Simulation summary

According to QSGW, the magnesium aluminum selenide MgAl2Se4 (space group I-42m) has a calculated electronic band gap of 4.1 eV.
According to r²SCAN50, Zn5S2Se3 (space group Imm2) (-1.2% uniaxial strain along [010]) has a calculated electronic band gap of 5.3 eV. In the lab, ZnS0.4Se0.6 (alloy, F-43m) shows a band gap of 2.83 eV (film, optical transmittance).
According to PBEsol, BaSr2O3 (space group P-3m1) has an elastic stiffness constant C33 of 153.7 GPa, an elastic stiffness constant C44 of 53.38 GPa, a VRH Poisson's ratio of 0.259, a polycrystalline longitudinal sound velocity of 5.271 km/s, a transverse elastic wave velocity in the polycrystal of 3.005 km/s and an elastic Debye temperature θD of 379.2 K.
According to PET-MAD-S 1.6 (machine-learned potential), the magnesium cadmium zinc oxide MgCd3Zn2O6 (space group P3m1) (remark: without LO-TO splitting) has a maximum zone-center phonon frequency (no LO-TO splitting) of 616 1/cm.
At the PBEsol level, L12 Ag3In (-1% uniaxial strain along [111]) shows a calculated electronic band gap of 0.0 eV.
According to rev-vdW-DF2, Zn2HfSnO6 (space group R3) (remark: doubtful: it includes the strain energy of another functional's geometry) has a heat of formation of -2.2 eV per atom.
According to r2SCAN, InAl3PAs3 (space group Pmm2) (at 2 GPa) has an a-axis length of 4.016 Å, a b-axis length of 4.016 Å, a c of 11.37 Å, a ρ_calc of 4.087 g/cm³, a mean nearest-neighbour distance of 2.437 Å and a distance from arsenic to the closest atom in its first coordination shell of 2.430 Å.
At the PET-MAD-S 1.6 (machine-learned potential) level, Ga2AlBP4 (space group P3m1) (+3% biaxial strain in the (10-10) plane, other dimensions held) shows a lowest optical phonon frequency at Γ (imaginary shown as negative) of 79.20 1/cm.
At the LDA level, hexagonal Sc3In (space group P63/mmc) shows a density of states within about 0.2 eV of the Fermi energy of 1.988 states/eV per atom.
At the mBEEF level, GeSi5C2 (space group Amm2) (on the lattice of SnSi5C2) shows a density of states within about 0.2 eV of the Fermi energy of 0.185 states/eV per atom.
According to BEEF-vdW, rock-salt gallium(III) nitride (space group Fm-3m) (-1% uniaxial strain along [001]) has an E_strain of 0.670 meV atom⁻¹ and an applied uniaxial stress (σ > 0 for tension) of -2.164 GPa.
According to PBEsol, Cs2Ga2As2O (space group C2/m) (+4.5% shear strain between [100] and [010]) has a calculated electronic band gap of 0.9 eV.
According to r2SCAN, ZnTiN2 (zinc titanium nitride) (space group I-42d) has an εs of 15.
At the HSE06 level, Ga4N3As (space group Pmm2) shows a volume per atom of 14 Å³ per atom.
At the HISS level, ZnIn2O4 (zinc indate) (space group Cmcm) shows a volume per atom of 11 Å³ per atom.
According to SOGGA, KNa2Au3BiSb (space group R3m) has a Hill-averaged shear modulus GH of 16.89 GPa, an E_Hill of 42.91 GPa, an elastic stiffness constant C11 of 56.62 GPa, an elastic stiffness constant C12 of 27.67 GPa, an elastic stiffness constant C13 of 18.01 GPa and an elastic stiffness constant C33 of 44.60 GPa.
According to PET-MAD-S 1.6+D3(BJ) (machine-learned potential), the indium aluminum nitride InAl4N5 (space group R-3m) has a volume per atom of 9 Å³ per atom.
At the r²SCAN+SOC level, ZnCdSb2P2 (space group P1) shows a mixing energy relative to CdSbP and ZnSbP in the C2 structure of 2.637 meV atom⁻¹.
At the LAK level, the calcium scandium tantalum oxide Ca2ScTaO6 (space group P4/mmm) (remark: doubtful) shows a directionally averaged hole effective mass (harmonic mean) of 0.803 m_0.
At the PBEsol level, Ta4Nb4NiPd3 intermetallic (space group I4mm) shows a density of states within about 0.4 eV of the Fermi energy of 0.779 states/eV per atom.
According to SevenNet-0 (machine-learned potential), RbMgN3O6 (space group R3) has an incompressibility of 24 GPa.
At the rVV10 level, Sn2TaSe4Te2 (space group C2/m) (+1% biaxial strain in the (001) plane, other dimensions held) shows a density of states within about 0.2 eV of the Fermi energy of 0.518 states/eV per atom, an E_strain of 1.373 meV atom⁻¹ and a mean biaxial stress (tension positive) of 0.723 GPa.
According to HISS+SOC, the beryllium lead zinc telluride Be2PbZnTe4 (space group P3m1) has a calculated electronic band gap of 0.6 eV.
At the vdW-DF-cx level, the magnesium zinc zirconium oxide MgZnZr6O2 (space group Fm-3m) shows a heat of formation of -1.2 eV per atom.